Simulation summary

Within r²SCAN, the (001) face of TaNiB2 (space group Pnma) (slab thickness = 4.1 Å) is found to have a work function of 4.84 eV. Within PBEsol, β-LiPb (space group Pm-3m) is found to have a volume of 21.6 Å³/atom. As measured, it has a volume of 21.84 Å³/atom (diffraction). Within PBE, As substituting for Si (site 2 of 7) in Pt8GeSi7 (space group Pm) (14.3% As) is found to have a density of states within about 0.4 eV of the Fermi level of 0.283 states/eV per atom. Within PET-MAD-S 1.6 (machine-learned potential), the (110) face of ZnTe (space group F-43m) (slab thickness = 6.5 Å) is found to have a surface energy of 0.38 J/m2. As measured, the (110) surface of ZnTe (F-43m) has a surface energy of 0.56 J/m² ((110) face, fracture energy, fracture experiments). The (0001) surface of ilmenite CdSnO3 (space group R-3) (10.0 Å film) was studied in PBEsol, where its surface energy equals 0.59 J/m2. The (100) face of CoMnCTe (space group Pmn21) (slab thickness = 4.4 Å) was studied in PBEsol, where its mean distance to the nearest neighbour equals 1.987 Å, its distance between the film's outermost nuclei equals 3.481 Å and its shortest distance between two atoms equals 1.783 Å. Within PBE+U, a substitutional tantalum impurity at the titanium site (TaTi) in BaSrHfTiO6 (space group I-4) (1/4 substitution) (remark: doubtful: the moment doesn't fit the electron count, so bands are partly filled on this k-mesh) is found to have a net spin moment of the cell of 0.563 μB and a largest spin moment on one atom of 0.134 μB. Within PBEsol, Ga substituting for Si in CaSnSiO5 (space group C2/c) (1 in 4) is found to have a net spin moment of the cell of 1 μB and a largest spin moment on one atom of 0.158 μB.